DFT (LDA) run on Ti4InC2Sb in P-6m2, No. 187, (11-20) surface plane, 8.0 Å thick layer finished: work function = 3.97 eV
DFT-PBEsol run on HfZrSi2 in Pmc21, No. 26, (010) surface plane, 5.2 Å thick layer finished: work function = 4.04 eV
DFT-PBEsol run on Ti3CrN4 in C2/m, No. 12, (010) surface plane, 7.4 Å thick layer finished: work function = 3.59 eV
DFT-PBE run on TiAl, (110) film, about 8 Å thick ({100} on the underlying cubic axes) finished: work function = 4.05 eV
DFT-PBE run on CsCl-type nickel monoaluminide, (110) surface plane, 12.2 Å thick layer finished: work function = 4.58 eV [experiment: work function = 4.8 eV (single crystal, (110) face)]
DFT (LDA) run on IrNiSi2 in Pmn21, No. 31, (100) surface plane, 7.0 Å thick layer finished: work function = 5.11 eV
DFT-PBE run on Hf3NbC4 in R-3m, (11-20) surface, 4.9 Å film finished: work function = 3.70 eV
RPBE run on NbWS4 in Cm, No. 8, freestanding sheet, 2 layers thick finished: work function = 5.89 eV
DFT (LDA) run on RhCo in P-6m2, No. 187, (11-20) surface plane, 7.9 Å thick layer finished: work function = 4.45 eV
DFT-PBEsol run on NiCu5 in C2/m, No. 12, (100) surface plane, 18.4 Å thick layer finished: work function = 4.97 eV
DFT-PBEsol run on WN in P63mc, (10-10) surface, 7.5 Å film (remark: doubtful: the cells may differ in a second way, such as a distortion that only some of them made, so their differences needn't come from the stated change) finished: work function = 4.44 eV [experiment: WN (phase not stated): work function = 5 eV (capacitor top electrode material)]
DFT-PBE run on TaWN2 in Imm2, (100) surface, 4.4 Å film finished: work function = 4.06 eV
DFT-PBE run on L10 MnGa in P4/mmm, (101) surface, 13.1 Å film finished: work function = 4.51 eV
DFT-PBEsol run on HfTaNb2N4 in P3m1, No. 156, (11-20) surface plane, 4.5 Å thick layer finished: work function = 3.60 eV
DFT-PBE run on rock-salt lanthanum monoselenide, (110) surface plane, 12.7 Å thick layer finished: work function = 2.40 eV
DFT-PBEsol run on β-iron tetraphosphide, (001) surface plane, 13.7 Å thick layer (remark: doubtful) finished: work function = 5.13 eV
DFT-PBEsol run on TiZr, thin (100)-oriented layer, ~8 Å thick ({11-20} of the parent hexagonal lattice), outermost Ti replaced by Nb finished: work function = 3.53 eV
DFT-PBEsol run on PtCrSb2 in P-3m1, No. 164, (10-10) surface plane, 10.7 Å thick layer finished: work function = 4.69 eV
DFT (r2SCAN) run on Y2Al3SnSi in Cm, No. 8, (010) surface plane, 6.2 Å thick layer finished: work function = 3.92 eV
r2SCAN+SOC run on PbSi7 in R3m, (11-20) surface, 9.9 Å film finished: work function = 4.59 eV
DFT-PBEsol run on dipalladium silicide (Pd2Si) in P-62m, No. 189, (10-10) surface plane, 22.2 Å thick layer finished: work function = 4.75 eV [experiment: Pd2Si (P-62m): work function = 5.1 eV]
DFT-PBE run on Li2AgAl in F-43m, (110) surface, 8.8 Å film finished: work function = 3.88 eV
DFT (r2SCAN) run on h-TiAl2, (100) surface plane, 9.8 Å thick layer finished: work function = 4.22 eV
DFT-PBEsol run on CsCl-type ScAg, (110) surface plane, 9.6 Å thick layer finished: work function = 3.67 eV
DFT-PBEsol run on L21 Co2MnGa, (110) surface plane, 4.0 Å thick layer finished: work function = 4.60 eV
DFT-PBEsol run on niobium(IV) sulfide (NbS2) in P42/mnm, No. 136, (100) surface plane, 6.0 Å thick layer finished: work function = 5.07 eV
DFT (LDA) run on 1T-iron diiodide, freestanding sheet, 2 layers thick finished: work function = 5.22 eV
DFT (LDA) run on wolfram (W), thin (110)-oriented layer, about 9 Å thick, with tantalum in place of the outermost tungsten finished: work function = 4.97 eV
rVV10 run on HfTaSe2Te2 in Pm, No. 6, freestanding sheet, 1 layer thick (remark: doubtful) finished: work function = 4.73 eV
DFT (r2SCAN) run on Mo2CoS4 in C2/m, No. 12, (100) surface plane, 11.3 Å thick layer finished: work function = 3.91 eV
DFT (r2SCAN) run on Pt2AgZn in P4/mmm, (110) surface, 6.1 Å film finished: work function = 4.91 eV
r2SCAN+rVV10 run on rock-salt ScS in Fm-3m, (110) surface, 3.6 Å film finished: work function = 3.04 eV